DFT results

| formula | space group | experiment | method | bulk modulus [GPa] |
|---|---|---|---|---|
| TiO2 | C2/m, #12 | TiO2 (rutile, P42/mnm): bulk modulus = 216 GPa (isothermal) | r2SCAN+U | 172 |
| La2WO6 | P21/c, #14 | - | r2SCAN+U | 131 |
| Ag4GaTa3O12 | P21/m | - | r²SCAN | 198 |
| Ba6Pt2Se | C2/m | - | r2SCAN+rVV10 | 16 |
| NaCu2VO4 | C2/c, #15 | - | r²SCAN | 34 |
| Pt6Ag9F2 | P-31m | - | r²SCAN | 146 |
| Ni4O3 | Pm-3m, #221 | - | r²SCAN | 189 |
| ScHfTi2N4 | R-3m, #166 | - | r²SCAN | 263 |
| GeAs | I4mm, #107 | - | r²SCAN | 72 |
| Zr2Sn | P63/mmc | - | r²SCAN | 113 |
| VW2O6 | P42/mnm, #136 | - | r²SCAN | 267 |
| Tl(IO3)(SeO4) | P-1, #2 | - | r2SCAN+rVV10 | 27 |
| Sc2O3 | R-3c, #167 | Sc2O3 (Ia-3): bulk modulus = 189 GPa (powder, equation of state) | r²SCAN | 189 |
| high-pressure orthorhombic WO2 | - | - | r²SCAN | 243 |
| LiVO3 | Pca21, #29 | - | r2SCAN+U | 47 |
| Ti2(OH)2C | R-3m, #166 | - | r2SCAN+D4 | 103 |
| Ac2MgIr | Fm-3m, #225 | - | r2SCAN+rVV10 | 60 |
| Ba3InO | Pm-3m, #221 | - | r²SCAN | 34 |
| Ba4CaGe2 | C2/c, #15 | - | PBEsol | 17 |
| NaCaTa2N4 | R-3m, #166 | - | PBEsol | 167 |
| Al19VTe10S20 | P1, #1 | - | r2SCAN+rVV10 | 32 |
| HfZr2Al12C12 | P-3m1, #164 | - | r²SCAN | 186 |
| CsMo2O6 | Cmmm, #65 | - | r²SCAN | 98 |
| Hf3TiB8O20 | P1, #1 | - | r²SCAN | 231 |
| BaBeO2 | I-42d, #122 | - | r²SCAN | 124 |
| ZrFeSb | F-43m, #216 | - | r²SCAN | 115 |
| BiSbO4 | P2/c, #13 | - | r²SCAN | 131 |
| NaBaSb | P-62m, #189 | - | r²SCAN | 28 |
| NdCuO3 | Pbcm, #57 | - | r²SCAN | 137 |
| Ni7Pt4Te | I4/mmm | - | r²SCAN | 79 |
| PdTi9O20 | I-4 | - | r²SCAN | 190 |
| CsSrTaO4 | Pnma, #62 | - | r²SCAN | 51 |